[PBEsol] TaNb3C4 (tantalum niobium carbide) in Cmmm: bulk modulus = 327 GPa
[r2SCAN] Zn2SnO4 in P4122: bulk modulus = 165 GPa [expt.: Zn2SnO4 (inverse cubic spinel, Fd-3m): bulk modulus = 150 GPa (300 K, high-pressure synchrotron powder XRD)]
[r²SCAN+rVV10] CuAu-ordered InGaP2: bulk modulus = 79 GPa
[r2SCAN] Nb2SnB (niobium tin boride) in P63/mmc: bulk modulus = 160 GPa
[r2SCAN] Y-Ir-Ga compound YIr3Ga2 in P6/mmm: bulk modulus = 195 GPa
[r²SCAN+rVV10] Mg2CdTe3 (magnesium cadmium telluride) in P3m1: bulk modulus = 40 GPa
[r2SCAN] Sr5Ag2O8 in I4/mmm: bulk modulus = 99 GPa
[r²SCAN+rVV10] K4SnSe4 in Pnma: bulk modulus = 17 GPa
[r2SCAN] Ba2Ca2(PO4)2(SeO3) in P21/c: bulk modulus = 39 GPa
[r2SCAN] HoCr4Al8 in I4/mmm: bulk modulus = 98 GPa
[r2SCAN] Sc-Co-Ga compound ScCo47Ga16 in Fmm2: bulk modulus = 177 GPa
[r2SCAN] YCu5Si3 (yttrium copper silicide) in Cmcm: bulk modulus = 129 GPa
[r²SCAN+rVV10] Sc2AsSe in P63/mmc: bulk modulus = 92 GPa
[r²SCAN+rVV10] TiAsTe in Immm: bulk modulus = 92 GPa
[r2SCAN] Dy3Sb5O12 in I-43m: bulk modulus = 74 GPa
[r²SCAN+rVV10] BaGa2I6 (barium gallium iodide) in P42/m: bulk modulus = 7 GPa
[r2SCAN] antiperovskite Nd3TlN: bulk modulus = 81 GPa
[r²SCAN+rVV10] Cd2ZnTe2Se in Cmc21: bulk modulus = 49 GPa
[r2SCAN] Pu-Mn-Al compound PuMnAl2 in Cmcm: bulk modulus = 74 GPa
[r2SCAN] LiCa3SbO6 in R-3c: bulk modulus = 99 GPa
[r2SCAN] CdZn2Se3 (cadmium zinc selenide) in Cc: bulk modulus = 60 GPa
[r2SCAN] GaAl3As4 (gallium aluminum arsenide) in P-43m: bulk modulus = 75 GPa
[r²SCAN+rVV10] Mg4TeSe3 in Pmn21: bulk modulus = 47 GPa
[r²SCAN+rVV10] sylvanite AgAuTe4: bulk modulus = 36 GPa [expt.: bulk modulus = 41.1 GPa (low-pressure monoclinic P2/c, single crystal, 300 K, high-pressure XRD)]
[r2SCAN] Fe6AlGe (iron aluminum germanide) in P4/mmm: bulk modulus = 163 GPa
[r2SCAN] LuNiSi2 (lutetium nickel silicide) in Cmcm: bulk modulus = 138 GPa
[r²SCAN+rVV10] Sr5Sb3 (strontium antimonide) in P63/mcm: bulk modulus = 34 GPa
[r²SCAN+D4] Ta3NbSe2 (tantalum niobium selenide) in P4mm: bulk modulus = 78 GPa
[r2SCAN] W10O29 (tungsten oxide) in P2/m: bulk modulus = 170 GPa
[r2SCAN] rhombohedral Cr2Se3 in R-3: bulk modulus = 62 GPa
[r2SCAN] HfZr4O (hafnium zirconium oxide) in C2/c: bulk modulus = 124 GPa
[r2SCAN] Mg-Fe-Sn compound MgFeSn4 in I4/mcm: bulk modulus = 56 GPa